Relaxed structures from a DFT study of Br on F's site in YF3 (Pnma)

They can include metastable forms and reference structures, such as a clean host or a free molecule. Learned potentials proposed many of the starting structures, and made any amorphous part.

A periodic cell (BrF143Y48, charge +1, atomic moments summing to 0.8 μB), relaxed in r2SCAN:
192
Lattice="0 -13.7217 0 12.7464 -6.8609 0 0 -6.8609 13.1298" pbc="T T T"
Y 7.315 -12.007 0.198
Y 0.787 -12.006 0.277
Y 0.851 -5.146 0.283
Y 7.22 -5.146 0.286
F 3.361 -15.413 0.386
F 9.719 -15.447 0.393
F 5.408 -13.315 0.383
F 5.408 -10.698 0.382
F 3.362 -8.602 0.386
F 9.719 -8.565 0.392
F 11.716 -13.291 0.542
F 11.716 -10.723 0.541
F 5.321 -6.423 0.521
F 5.321 -3.868 0.522
F 11.691 -20.149 0.554
F 11.69 -17.586 0.554
Y 4.094 -12.007 1.488
F 2.155 -13.288 1.592
F 2.155 -10.724 1.592
F 8.499 -17.584 1.674
F 8.531 -13.281 1.653
F 8.531 -10.732 1.653
F 2.139 -6.435 1.676
F 8.499 -6.428 1.674
F 2.14 -3.857 1.676
F 6.507 -15.431 1.781
F 0.151 -8.598 1.822
F 6.507 -8.582 1.781
F 0.151 -1.693 1.822
Y 10.384 -18.867 1.945
Y 10.427 -12.007 1.934
Y 4.027 -5.146 1.928
Y 8.721 -15.437 2.448
Y 8.721 -8.575 2.447
Y 2.344 -15.431 2.45
F 6.21 -12.006 2.472
Y 2.344 -8.583 2.45
F 12.63 -12.006 2.582
F 6.223 -5.146 2.574
F 12.565 -18.867 2.657
F 4.234 -16.691 2.717
F 10.607 -16.718 2.727
F 10.622 -14.157 2.714
F 4.257 -14.095 2.679
F 4.258 -9.918 2.679
F 10.623 -9.855 2.713
F 4.234 -7.323 2.718
F 10.607 -7.294 2.727
F 7.415 -16.71 3.847
F 7.416 -14.145 3.816
F 7.417 -9.866 3.816
F 7.414 -7.301 3.846
F 1.035 -14.095 3.888
F 1.035 -9.918 3.888
F 1.062 -7.321 3.862
F 1.063 -2.971 3.861
F 9.38 -18.868 4.004
Br 3.236 -12.006 4.001
F 9.431 -12.006 3.984
F 3.047 -5.146 3.99
Y 5.545 -15.434 4.109
Y 11.898 -15.429 4.109
Y 5.545 -8.578 4.109
Y 11.898 -8.584 4.108
Y 7.185 -18.867 4.64
Y 7.224 -12.006 4.592
Y 0.842 -5.146 4.649
F 3.328 -15.365 4.751
F 9.688 -15.426 4.762
Y 0.613 -12.007 4.842
F 3.328 -8.648 4.751
F 9.688 -8.587 4.762
F 5.303 -17.579 4.893
F 11.698 -13.289 4.899
F 11.698 -10.724 4.899
F 5.303 -6.434 4.892
F 11.576 -20.172 4.95
F 11.576 -17.563 4.952
F 5.394 -13.313 5.025
F 5.394 -10.699 5.025
F 8.46 -20.158 6.047
F 2.133 -17.578 6.031
F 8.46 -17.578 6.048
F 8.499 -13.288 6.016
F 8.499 -10.726 6.017
F 2.133 -6.435 6.032
F 2.142 -13.262 6.13
F 2.142 -10.752 6.13
F 6.512 -15.454 6.193
F 0.133 -15.403 6.183
F 0.132 -8.611 6.184
F 6.512 -8.558 6.193
Y 4.022 -18.867 6.284
Y 10.291 -18.868 6.343
Y 10.39 -12.007 6.293
Y 4.171 -12.006 6.641
Y 2.337 -15.441 6.845
Y 8.716 -15.421 6.837
Y 2.337 -8.572 6.845
Y 8.716 -8.593 6.837
F 6.22 -18.868 6.949
F 12.606 -12.006 6.941
F 12.533 -18.869 6.99
F 6.331 -12.006 7.023
F 10.573 -21.012 7.127
F 4.233 -16.715 7.084
F 10.573 -16.724 7.127
F 4.243 -14.18 7.136
F 10.614 -14.152 7.088
F 10.614 -9.861 7.088
F 4.244 -9.831 7.135
F 4.232 -7.297 7.085
F 7.442 -21.016 8.248
F 1.042 -16.716 8.214
F 7.441 -16.718 8.248
F 7.428 -14.155 8.249
F 7.428 -9.857 8.249
F 1.042 -7.297 8.214
F 1.047 -14.142 8.254
F 1.047 -9.872 8.254
F 3.048 -18.867 8.358
F 9.404 -18.867 8.397
F 9.422 -12.007 8.374
Y 11.902 -22.297 8.49
Y 5.546 -15.454 8.496
Y 11.902 -15.439 8.49
F 3.027 -12.007 8.501
Y 5.546 -8.558 8.495
Y 0.823 -18.867 9.008
Y 7.215 -18.867 9.032
F 3.321 -15.44 9.14
Y 0.805 -12.007 9.1
Y 7.241 -12.006 9.084
F 3.321 -8.575 9.14
F 9.708 -22.314 9.153
F 5.321 -20.15 9.249
F 5.32 -17.586 9.248
F 9.707 -15.421 9.153
F 11.694 -24.446 9.283
F 11.678 -20.151 9.295
F 11.678 -17.584 9.296
F 5.301 -13.268 9.256
F 11.694 -13.289 9.282
F 5.301 -10.746 9.256
F 2.122 -20.153 10.387
F 8.515 -20.147 10.434
F 2.121 -17.583 10.388
F 8.515 -17.588 10.434
F 8.53 -13.288 10.437
F 8.53 -10.725 10.437
F 2.116 -13.29 10.468
F 2.116 -10.724 10.468
F 6.519 -22.31 10.568
Y 4.015 -18.868 10.575
F 0.143 -15.431 10.561
F 6.519 -15.424 10.569
F 0.142 -8.583 10.561
Y 10.398 -18.867 10.678
Y 4.018 -12.007 10.72
Y 10.417 -12.006 10.689
Y 8.755 -22.303 11.217
Y 2.346 -15.446 11.21
Y 8.755 -15.431 11.217
Y 2.346 -8.567 11.209
F 12.607 -25.728 11.336
F 6.249 -18.868 11.277
F 12.609 -18.868 11.338
F 6.24 -12.007 11.325
F 4.24 -21.015 11.433
F 4.241 -16.721 11.432
F 10.641 -23.584 11.48
F 10.628 -21.014 11.482
F 10.627 -16.72 11.481
F 4.243 -14.152 11.458
F 10.641 -14.151 11.479
F 4.244 -9.862 11.457
F 7.449 -23.599 12.601
F 7.49 -21.038 12.6
F 3.029 -18.868 12.637
F 1.047 -16.733 12.595
F 7.491 -16.697 12.6
F 1.071 -14.171 12.634
F 7.449 -14.137 12.602
F 1.07 -9.842 12.633
F 1.046 -7.28 12.594
Y 5.569 -22.336 12.814
F 9.482 -18.868 12.752
Y 5.569 -15.399 12.814
F 3.058 -12.007 12.778
F 9.429 -12.007 12.761
Y 11.918 -22.295 12.87
Y 11.918 -15.44 12.87

A periodic cell (BrF71Y24, charge +4), relaxed in HSE06:
96
Lattice="6.3732 -6.8609 4.3766 -6.3732 -6.8609 -4.3766 6.3732 0 -8.7532" pbc="T T T"
F 2.173 -6.376 -11.329
Y 2.331 -8.609 -10.483
F 4.234 -7.295 -10.183
Br 3.56 -4.221 -9.714
F 1.007 -7.294 -9.06
Y 5.558 -8.613 -8.929
Y 5.587 -1.485 -8.902
F 2.905 -5.665 -8.617
F 4.914 -4.008 -8.438
F 3.299 -8.57 -8.267
Y 0.605 -5.177 -8.296
F -1.199 -6.485 -8.171
F 5.341 -13.216 -8.14
F 5.335 -10.73 -8.136
F 5.42 -6.413 -8.062
F 8.554 -3.756 -7.187
F 2.099 -10.774 -7.001
F 8.431 -6.309 -7.048
F 2.141 -4 -6.963
F 6.526 -8.607 -6.877
F 6.529 -1.689 -6.874
Y 3.998 -12.02 -6.751
F 8.769 -10.746 -6.843
F 0.125 -8.524 -6.772
Y 4.104 -5.27 -6.481
Y 2.391 -8.701 -6.259
Y 8.619 -8.329 -6.276
Y 2.319 -1.721 -6.299
F 1.912 -6.47 -6.185
F -0.288 -5.101 -6.228
F 6.245 -12.017 -6.067
F 6.23 -4.97 -6.141
F 4.281 -3.014 -6.089
F 4.249 -9.906 -6.001
F 4.257 -7.395 -6.019
F 4.221 -0.476 -6.043
F -2.287 -7.325 -5.919
F 1.008 -2.934 -4.863
F 7.414 -9.904 -4.819
F 1.064 -9.825 -4.818
Y -0.903 -8.88 -4.771
F -5.245 -7.294 -4.822
F 7.351 -7.264 -4.847
F -3.396 -5.22 -4.766
F 7.412 -2.985 -4.801
F 2.973 -12.034 -4.717
F 9.364 -5.126 -4.702
Y 5.507 -8.619 -4.567
F 3.211 -4.921 -4.554
Y 5.491 -1.743 -4.617
F -0.325 -6.816 -4.251
Y 1.02 -5.056 -4.336
Y 0.762 -12.099 -4.086
F 3.245 -8.606 -4.035
F 9.719 -8.639 -4.035
Y 7.182 -5.129 -4.023
F 3.28 -1.779 -4.016
F 5.256 -6.398 -3.875
F -1.048 -4.178 -3.91
F -1.114 -10.823 -3.825
F 5.189 -10.738 -3.831
F -2.73 -8.224 -3.652
F 5.329 -3.799 -3.7
Y -2.055 -6.041 -3.186
F 2.082 -6.513 -2.94
F 2.04 -13.341 -2.728
F 2.007 -10.782 -2.674
F 8.494 -6.461 -2.692
F 6.472 -8.628 -2.552
F 1.95 -3.946 -2.631
F 0.04 -1.661 -2.565
Y 3.866 -12.017 -2.508
F 0.059 -8.677 -2.52
Y 3.975 -5.214 -2.399
Y 2.189 -1.747 -2.07
Y 2.249 -8.625 -1.976
F -0.306 -5.399 -1.841
F 6.163 -5.144 -1.751
F -1.91 -2.871 -1.755
F -0.19 -12.042 -1.691
F 4.143 -7.355 -1.671
F 4.107 -9.895 -1.6
F 3.972 -3.049 -1.567
F -2.163 -9.864 -1.534
F 1.078 -7.341 -0.522
F 7.351 -7.325 -0.537
F 0.816 -3.004 -0.497
F 1.125 -9.884 -0.357
F 2.979 -5.24 -0.416
Y 5.433 -8.584 -0.271
Y 0.868 -5.188 0.141
Y 0.808 -11.984 0.332
F 3.337 -8.566 0.554
F 5.243 -6.458 0.571
Y 3.996 -5.105 2.023
F 4.183 -7.227 2.826

A periodic cell (BrF71Y24, charge +3, net moment 1 μB), relaxed in HSE06 with forces of up to 0.16 eV/Å left:
96
Lattice="6.3732 -6.8609 4.3766 -6.3732 -6.8609 -4.3766 6.3732 0 -8.7532" pbc="T T T"
F 2.152 -6.383 -11.326
Y 2.33 -8.607 -10.493
F 4.248 -7.298 -10.199
Br 3.524 -4.378 -9.617
F 0.998 -7.295 -9.058
Y 5.547 -8.606 -8.932
Y 5.586 -1.582 -8.901
F 2.898 -5.812 -8.513
F 3.297 -8.578 -8.274
Y 0.609 -5.158 -8.315
F -1.189 -6.469 -8.171
F 5.315 -3.838 -8.173
F 5.341 -13.256 -8.144
F 5.329 -10.738 -8.135
F 5.42 -6.383 -8.079
F 8.546 -3.782 -7.154
F 8.442 -6.357 -7.075
F 2.11 -10.771 -6.997
F 8.549 -10.652 -7.032
F 2.149 -4.024 -6.952
F 6.495 -8.585 -6.881
F 6.545 -1.678 -6.854
Y 4.009 -12.031 -6.758
F 0.108 -8.533 -6.777
Y 4.186 -5.196 -6.529
Y 2.386 -8.682 -6.254
Y 8.63 -8.43 -6.308
F -0.294 -5.061 -6.251
Y 2.324 -1.715 -6.299
F 6.211 -12.031 -6.057
F 1.815 -6.511 -6.108
F 4.249 -9.885 -6.015
F -2.287 -7.331 -5.961
F 4.235 -7.342 -6.022
F 6.281 -5.051 -6.04
F 4.256 -2.993 -6.008
F 4.223 -0.467 -6.022
F 1.029 -2.935 -4.876
F 7.383 -9.9 -4.801
F 1.048 -9.821 -4.83
F -5.274 -7.287 -4.839
F 7.392 -7.3 -4.843
F -3.392 -5.234 -4.795
F 7.416 -2.987 -4.791
F 2.965 -12.033 -4.724
Y -0.914 -8.848 -4.75
F 9.38 -5.14 -4.686
Y 5.51 -8.592 -4.586
F 3.245 -4.983 -4.588
Y 5.497 -1.731 -4.59
Y 1.038 -5.069 -4.374
F -0.389 -6.759 -4.253
Y 0.747 -12.086 -4.075
F 9.72 -8.658 -3.98
F 3.243 -8.598 -4.043
Y 7.197 -5.151 -3.997
F 3.283 -1.75 -4.005
F 5.174 -10.726 -3.852
F -1.032 -4.129 -3.939
F -1.135 -10.82 -3.823
F 5.292 -6.424 -3.832
F -2.75 -8.189 -3.661
F 5.334 -3.808 -3.694
Y -2.078 -5.945 -3.145
F 2.078 -6.512 -2.945
F 2.026 -13.326 -2.731
F 2.011 -10.768 -2.696
F 8.497 -6.46 -2.672
F 1.999 -3.943 -2.695
F 0.063 -8.65 -2.585
F 0.018 -1.71 -2.564
Y 3.863 -12.013 -2.524
F 6.469 -8.636 -2.549
Y 3.975 -5.208 -2.408
Y 2.191 -1.735 -2.069
Y 2.247 -8.608 -1.973
F -0.272 -5.356 -1.863
F -0.2 -12.039 -1.712
F 4.149 -7.35 -1.679
F 6.166 -5.143 -1.739
F -2.04 -2.94 -1.725
F 4.104 -9.893 -1.624
F 3.983 -3.042 -1.565
F -2.161 -9.87 -1.544
F 1.052 -9.87 -0.459
F 1.046 -7.327 -0.549
F 7.341 -7.324 -0.527
F 0.997 -2.957 -0.538
F 2.98 -5.229 -0.43
Y 5.433 -8.604 -0.274
Y 0.859 -5.151 0.142
Y 0.813 -11.979 0.35
F 3.322 -8.555 0.481
F 5.238 -6.47 0.574
Y 3.985 -5.148 2.027
F 4.177 -7.282 2.825

A periodic cell (BrF71Y24, charge +2), relaxed in HSE06 with forces of up to 0.18 eV/Å left:
96
Lattice="6.3732 -6.8609 4.3766 -6.3732 -6.8609 -4.3766 6.3732 0 -8.7532" pbc="T T T"
F 2.189 -6.411 -11.529
Y 2.277 -8.613 -10.701
F 4.166 -7.016 -10.209
F 0.963 -7.28 -9.279
Br 3.398 -5.635 -9.042
Y 5.513 -1.737 -8.986
Y 5.592 -8.623 -8.938
Y 0.598 -5.22 -8.38
F 3.334 -8.484 -8.349
F 5.317 -10.734 -8.207
F -1.193 -6.463 -8.216
F 5.421 -3.918 -8.071
F 5.624 -6.529 -7.967
F 2.757 -4.265 -7.845
F 2.146 -10.692 -7.069
F 8.47 -10.718 -7.07
F 8.561 -6.444 -7.137
F 8.543 -3.848 -7.145
F 0.079 -8.567 -6.955
F 6.547 -8.686 -6.871
F 1.949 -6.384 -6.921
F 6.479 -1.738 -6.925
Y 4.035 -11.971 -6.798
Y 4.441 -5.176 -6.354
Y 2.297 -8.553 -6.286
Y 8.727 -8.554 -6.264
F -0.244 -5.137 -6.236
F 6.2 -12.013 -6.122
F 6.537 -5.101 -6.093
F 4.225 -9.841 -6.043
F -2.239 -7.271 -6.024
F 4.214 -7.339 -6.046
F 4.111 -2.987 -6.035
F 4.251 -0.42 -6.034
F 1.194 -3.135 -5.216
F 0.981 -9.861 -4.93
F 7.435 -7.316 -4.865
F 7.426 -2.962 -4.861
F 2.984 -12.007 -4.759
F 7.402 -9.932 -4.764
F 0.999 -7.345 -4.832
F -3.395 -5.064 -4.833
Y -0.901 -8.587 -4.659
F 3.041 -5.172 -4.702
F 9.425 -5.122 -4.738
Y 5.53 -8.606 -4.646
Y 5.493 -1.725 -4.631
Y 0.869 -5.179 -4.169
Y 0.766 -11.98 -4.12
F 3.303 -8.562 -4.02
F 9.684 -8.578 -3.967
F 5.285 -6.364 -3.998
Y 7.271 -5.125 -4.019
F 5.267 -3.91 -3.989
F -0.917 -3.781 -4.011
F 3.278 -1.679 -4.02
F 5.205 -10.739 -3.864
F -3.04 -8.551 -3.932
F -1.093 -6.395 -3.914
F -1.107 -10.713 -3.836
F 11.681 -6.431 -3.81
Y -2.329 -4.925 -2.867
F 2.047 -10.701 -2.756
F 2.089 -3.851 -2.774
F 2.035 -13.265 -2.727
F 2.096 -6.397 -2.707
F 8.532 -6.379 -2.681
F 0.148 -1.728 -2.692
F 6.493 -8.528 -2.587
Y 3.887 -11.997 -2.516
F 0.034 -8.535 -2.537
Y 3.991 -5.131 -2.456
Y 2.294 -8.574 -1.985
Y 2.287 -1.704 -1.97
Y 8.73 -8.454 -1.912
F -0.225 -5.121 -1.875
F 6.196 -5.143 -1.86
F -0.19 -11.99 -1.779
F 4.169 -9.843 -1.697
F 4.203 -7.282 -1.717
F 4.199 -2.982 -1.711
F -2.168 -9.745 -1.615
F -2.138 -3.032 -1.637
F 1.09 -7.334 -0.557
F 7.398 -7.278 -0.552
F 1.019 -2.982 -0.571
F 1.047 -9.877 -0.527
F 1 -0.451 -0.535
Y 5.517 -8.51 -0.36
F 3.056 -5.127 -0.436
Y 0.909 -5.152 0.164
Y 0.779 -12.033 0.276
F 3.393 -8.636 0.436
F 5.283 -6.405 0.509
Y 4.017 -5.138 1.959
F 4.25 -7.308 2.756

A periodic cell (BrF71Y24, charge +1, net moment 1 μB), relaxed in HSE06:
96
Lattice="6.3732 -6.8609 4.3766 -6.3732 -6.8609 -4.3766 6.3732 0 -8.7532" pbc="T T T"
F 2.14 -6.425 -11.554
Y 2.337 -8.574 -10.701
F 1.051 -7.229 -9.246
Br 3.261 -5.147 -9.145
Y 5.531 -8.57 -9.023
Y 5.531 -1.724 -9.023
F 3.347 -8.504 -8.359
Y 0.644 -5.147 -8.299
F 5.299 -10.723 -8.207
F -1.143 -6.443 -8.207
F 5.409 -6.449 -8.101
F 5.409 -3.846 -8.101
F 8.513 -10.731 -7.177
F 2.165 -10.717 -7.092
F 8.503 -6.436 -7.128
F 8.503 -3.859 -7.128
F 2.176 -6.396 -7.013
F 2.176 -3.898 -7.013
F 6.532 -8.617 -6.946
F 0.143 -8.542 -6.947
F 6.532 -1.677 -6.946
Y 4.034 -12.008 -6.804
Y 4.207 -5.147 -6.502
Y 2.364 -8.575 -6.289
Y 8.711 -8.582 -6.324
Y 2.364 -1.72 -6.288
F -0.203 -5.147 -6.191
F 6.189 -12.008 -6.105
F 6.346 -5.147 -6.093
F 4.242 -9.851 -6.025
F -2.196 -7.285 -6.044
F 4.265 -7.316 -5.982
F 4.265 -2.979 -5.982
F 4.242 -0.443 -6.025
F 1.036 -9.869 -4.938
F 7.424 -9.926 -4.87
F -5.36 -7.295 -4.932
F 1.095 -7.304 -4.899
F 7.447 -7.334 -4.891
F -3.398 -5.147 -4.867
F 1.095 -2.991 -4.899
F 7.446 -2.961 -4.891
F 3.012 -12.008 -4.757
F 9.412 -5.147 -4.774
Y -0.833 -8.608 -4.691
Y 5.554 -8.588 -4.635
F 3.089 -5.147 -4.64
Y 5.554 -1.706 -4.635
Y 0.792 -12.008 -4.116
Y 0.901 -5.147 -4.11
Y 7.262 -5.147 -4.061
F 9.72 -8.651 -3.983
F -3.026 -8.566 -3.989
F 3.335 -8.583 -3.986
F -0.993 -6.451 -3.986
F -0.993 -3.844 -3.986
F 3.335 -1.712 -3.986
F -1.074 -10.731 -3.854
F 5.343 -6.416 -3.859
F 5.343 -3.879 -3.859
F 5.231 -10.712 -3.831
F 11.672 -6.432 -3.831
Y -2.317 -5.147 -2.909
F 2.07 -13.294 -2.744
F 2.07 -10.722 -2.744
F 2.137 -6.418 -2.696
F 8.538 -6.438 -2.716
F 2.137 -3.876 -2.696
F 0.12 -8.566 -2.61
F 6.516 -8.613 -2.571
F 0.12 -1.729 -2.611
Y 3.909 -12.008 -2.524
Y 4.044 -5.147 -2.417
Y 2.322 -8.577 -1.947
F -0.186 -5.147 -1.912
Y 2.322 -1.718 -1.947
F -0.194 -12.008 -1.789
F 6.239 -5.147 -1.809
F 4.177 -9.871 -1.668
F 4.235 -7.302 -1.679
F -2.146 -7.232 -1.684
F -2.146 -3.063 -1.684
F 4.235 -2.992 -1.68
F -2.16 -9.834 -1.646
F 1.013 -9.861 -0.556
F 1.036 -7.302 -0.561
F 7.41 -7.286 -0.561
F 1.036 -2.993 -0.561
F 3.046 -5.147 -0.395
Y 5.54 -8.548 -0.315
Y 0.854 -5.147 0.2
Y 0.758 -12.008 0.268
F 3.348 -8.59 0.388
F 5.299 -6.425 0.523
Y 3.998 -5.147 1.926
F 4.213 -7.321 2.73

A periodic cell (BrF71Y24), relaxed in HSE06 with forces of up to 0.15 eV/Å left:
96
Lattice="6.3732 -6.8609 4.3766 -6.3732 -6.8609 -4.3766 6.3732 0 -8.7532" pbc="T T T"
F 2.148 -6.444 -11.571
Y 2.357 -8.548 -10.675
F 1.003 -7.271 -9.236
Br 3.183 -5.147 -9.13
Y 5.536 -8.562 -9.034
Y 5.538 -1.734 -9.033
F 3.341 -8.506 -8.372
Y 0.659 -5.147 -8.304
F 5.308 -10.724 -8.204
F -1.153 -6.447 -8.206
F 5.46 -6.464 -8.109
F 5.459 -3.831 -8.108
F 8.522 -10.712 -7.195
F 2.155 -10.719 -7.098
F 8.502 -6.438 -7.12
F 8.501 -3.857 -7.12
F 6.543 -8.62 -6.952
F 6.544 -1.675 -6.952
F 0.129 -8.551 -6.936
F 2.084 -6.41 -6.917
F 2.087 -3.886 -6.915
Y 4.032 -12.007 -6.811
Y 4.15 -5.147 -6.609
Y 2.348 -8.569 -6.29
Y 8.729 -8.608 -6.299
Y 2.347 -1.726 -6.289
F -0.222 -5.147 -6.18
F 6.187 -12.008 -6.113
F 6.299 -5.147 -6.091
F 4.231 -9.847 -6.033
F -2.19 -7.292 -6.036
F 4.253 -7.31 -6.003
F 4.254 -2.983 -6.002
F 4.231 -0.447 -6.032
F 1.032 -9.881 -4.939
F 7.377 -9.884 -4.859
F -5.359 -7.29 -4.94
F 1.079 -7.338 -4.855
F 7.445 -7.321 -4.896
F 1.078 -2.957 -4.856
F 7.445 -2.973 -4.896
F 3.007 -12.009 -4.766
F -3.376 -5.148 -4.845
F 9.411 -5.147 -4.762
Y -0.841 -8.602 -4.666
F 3.105 -5.148 -4.659
Y 5.547 -8.581 -4.645
Y 5.548 -1.714 -4.644
Y 0.797 -12.007 -4.11
Y 0.902 -5.147 -4.134
Y 7.246 -5.147 -4.08
F -3.047 -8.594 -4.008
F 3.335 -8.58 -3.987
F 9.716 -8.649 -3.994
F -0.991 -6.437 -3.983
F -0.991 -3.858 -3.982
F 3.334 -1.714 -3.987
F -1.074 -10.732 -3.848
F 5.22 -10.709 -3.83
F 5.346 -6.426 -3.846
F 11.681 -6.431 -3.827
F 5.346 -3.869 -3.845
Y -2.297 -5.148 -2.823
F 2.088 -13.292 -2.743
F 2.088 -10.725 -2.743
F 2.149 -6.417 -2.709
F 8.529 -6.437 -2.722
F 2.15 -3.878 -2.71
F 0.156 -8.601 -2.618
F 6.503 -8.604 -2.561
F 0.156 -1.693 -2.619
Y 3.93 -12.007 -2.503
Y 4.045 -5.147 -2.434
Y 2.333 -8.576 -1.94
F -0.151 -5.148 -1.906
Y 2.332 -1.72 -1.939
F -0.182 -12.008 -1.792
F -2.056 -7.348 -1.795
F 6.235 -5.148 -1.802
F -2.056 -2.945 -1.794
F 4.184 -9.863 -1.659
F 4.242 -7.297 -1.676
F 4.242 -2.998 -1.676
F -2.16 -9.872 -1.632
F 1.015 -9.865 -0.563
F 1.051 -7.302 -0.579
F 7.405 -7.274 -0.562
F 1.051 -2.993 -0.58
F 3.053 -5.147 -0.397
Y 5.533 -8.555 -0.29
Y 0.857 -5.147 0.211
Y 0.778 -12.008 0.275
F 3.326 -8.561 0.37
F 5.299 -6.424 0.529
Y 3.994 -5.146 1.93
F 4.212 -7.283 2.746

A periodic cell (BrF71Y24, charge -1, net moment 1 μB), relaxed in HSE06:
96
Lattice="6.3732 -6.8609 4.3766 -6.3732 -6.8609 -4.3766 6.3732 0 -8.7532" pbc="T T T"
F 2.096 -6.474 -11.585
Y 2.335 -8.552 -10.696
F 0.995 -7.273 -9.254
Br 3.203 -5.139 -9.247
Y 5.516 -8.556 -9.064
Y 5.515 -1.737 -9.062
F 3.333 -8.513 -8.382
Y 0.688 -5.148 -8.327
F 5.214 -10.702 -8.2
F -1.123 -6.447 -8.152
F 5.447 -6.467 -8.125
F 5.449 -3.827 -8.123
F 2.139 -10.693 -7.159
F 8.477 -10.683 -7.214
F 8.472 -6.434 -7.145
F 8.472 -3.859 -7.145
F 6.516 -8.63 -6.971
F 2.135 -6.426 -6.98
F 2.131 -3.87 -6.976
F 6.514 -1.665 -6.966
F 0.149 -8.561 -6.935
Y 3.965 -12.008 -6.808
Y 4.114 -5.147 -6.675
Y -2.331 -5.149 -6.625
Y 2.364 -8.57 -6.302
Y 8.71 -8.604 -6.32
Y 2.362 -1.725 -6.3
F -0.037 -5.15 -6.166
F 6.146 -12.008 -6.135
F 6.253 -5.148 -6.093
F 4.213 -9.858 -6.001
F -2.143 -7.327 -5.952
F 4.259 -7.312 -5.999
F 4.258 -2.984 -5.999
F 4.212 -0.438 -6.001
F 2.896 -12.008 -4.92
F 1.064 -9.886 -4.942
F 7.366 -9.883 -4.88
F 1.144 -7.352 -4.876
F 7.418 -7.326 -4.928
F 7.418 -2.969 -4.927
F 1.139 -2.944 -4.874
F 9.367 -5.146 -4.81
Y -0.797 -8.633 -4.652
F 3.12 -5.148 -4.681
Y 5.537 -8.595 -4.628
Y 5.536 -1.701 -4.629
Y 0.863 -12.009 -4.063
Y 0.938 -5.147 -4.096
Y 7.224 -5.148 -4.108
F -3.061 -8.611 -4.013
F 9.706 -8.642 -4.002
F 3.365 -8.571 -3.948
F -0.852 -6.537 -3.862
F -0.858 -3.763 -3.859
F 3.363 -1.726 -3.949
F -1.046 -10.74 -3.842
F 5.251 -10.709 -3.774
F 11.588 -6.452 -3.822
F 5.351 -6.432 -3.827
F 5.351 -3.863 -3.828
Y -2.354 -5.156 -3.078
F 8.512 -6.462 -2.782
F 2.159 -13.314 -2.747
F 2.158 -10.705 -2.745
F 2.188 -6.426 -2.699
F 2.188 -3.87 -2.698
F 0.188 -8.645 -2.616
F 6.522 -8.597 -2.559
F 0.189 -1.65 -2.616
Y 4.075 -5.148 -2.424
Y 2.353 -8.595 -1.912
F -0.105 -5.149 -1.892
Y 2.353 -1.7 -1.912
F -0.217 -12.008 -1.768
F -2.082 -7.402 -1.823
F 6.255 -5.147 -1.784
F -2.079 -2.883 -1.821
F -2.183 -9.891 -1.654
F 4.266 -7.286 -1.654
F 4.265 -3.01 -1.653
F 4.228 -9.831 -1.573
F 0.96 -9.859 -0.556
F 1.042 -7.306 -0.595
F 7.434 -7.271 -0.566
F 1.042 -2.988 -0.595
F 0.959 -0.436 -0.556
F 2.634 -12.014 -0.519
F 3.064 -5.147 -0.391
Y 5.573 -8.526 -0.271
Y 0.839 -5.147 0.168
Y 0.655 -12.007 0.336
F 3.311 -8.541 0.363
F 5.326 -6.417 0.536
Y 3.977 -5.147 1.9
F 4.189 -7.26 2.726

A periodic cell (BrF71Y24, charge -2), relaxed in HSE06:
96
Lattice="6.3732 -6.8609 4.3766 -6.3732 -6.8609 -4.3766 6.3732 0 -8.7532" pbc="T T T"
F 2.126 -6.48 -11.583
Y 2.334 -8.573 -10.696
F 1.028 -7.292 -9.272
Br 3.283 -5.114 -9.267
Y 5.52 -8.589 -9.046
Y 5.517 -1.698 -9.034
Y 0.756 -5.147 -8.428
F 3.338 -8.594 -8.336
F 5.239 -10.718 -8.209
F -1.078 -6.459 -8.178
F 5.461 -6.484 -8.1
F 5.471 -3.806 -8.09
F 2.125 -10.7 -7.152
F 8.522 -10.681 -7.216
F 8.456 -6.426 -7.16
F 8.458 -3.864 -7.159
F 0.152 -8.625 -6.967
F 6.507 -8.643 -6.96
F 2.181 -6.459 -7.038
F 2.171 -3.833 -7.024
F 6.504 -1.647 -6.946
Y 3.959 -12.007 -6.83
Y 4.098 -5.147 -6.672
Y -2.171 -5.152 -6.551
F 0.114 -5.147 -6.351
Y 2.361 -8.574 -6.299
Y 8.711 -8.583 -6.323
Y 2.355 -1.72 -6.291
F 6.171 -12.005 -6.168
F 6.238 -5.15 -6.068
F 4.217 -9.874 -6.007
F 4.262 -7.328 -6
F 4.26 -2.968 -6
F 4.215 -0.42 -6.005
F -2.103 -7.367 -5.95
F 1.059 -7.357 -4.955
F 2.898 -12.009 -4.949
F 1.08 -9.908 -4.93
F 7.395 -9.862 -4.903
F -5.379 -7.278 -4.899
F 7.405 -7.308 -4.933
F 7.403 -2.987 -4.932
F 1.048 -2.938 -4.94
F 9.345 -5.141 -4.799
Y -0.8 -8.687 -4.652
F 3.063 -5.148 -4.722
Y 5.538 -8.597 -4.636
Y 5.537 -1.698 -4.639
Y 0.709 -5.148 -4.175
Y 7.186 -5.148 -4.074
Y 0.899 -12.01 -4.037
F -3.066 -8.637 -4.004
F 3.35 -8.569 -3.97
F 3.346 -1.731 -3.973
F -1.058 -10.768 -3.856
F 9.708 -8.56 -3.948
F 5.294 -10.7 -3.801
F 5.31 -6.433 -3.846
F 11.616 -6.43 -3.826
F 5.309 -3.863 -3.847
F -0.843 -6.814 -3.571
F -0.883 -3.51 -3.583
Y -2.278 -5.186 -3.151
F 8.498 -6.453 -2.774
F 2.225 -13.304 -2.738
F 2.226 -10.721 -2.733
F 2.111 -6.454 -2.743
F 2.109 -3.847 -2.737
F 0.214 -8.807 -2.59
F 6.526 -8.538 -2.592
F 0.213 -1.507 -2.593
Y 3.968 -5.15 -2.499
Y 2.351 -8.605 -1.926
F -0.16 -5.148 -1.857
Y 2.348 -1.695 -1.925
F -0.186 -12.004 -1.777
F 6.212 -5.146 -1.803
F -2.19 -9.937 -1.65
F -2.144 -7.483 -1.684
F 4.225 -7.262 -1.671
F 4.22 -3.038 -1.67
F -2.128 -2.773 -1.682
F 4.268 -9.8 -1.567
F 1.02 -7.325 -0.612
F 7.443 -7.251 -0.553
F 1.023 -2.965 -0.603
F 2.709 -12.022 -0.527
F 1 -9.874 -0.516
F 3.024 -5.148 -0.424
Y 5.562 -8.48 -0.26
Y 0.815 -5.146 0.144
Y 0.713 -12.003 0.335
F 3.3 -8.505 0.368
F 5.315 -6.393 0.53
Y 3.966 -5.145 1.889
F 4.178 -7.199 2.74
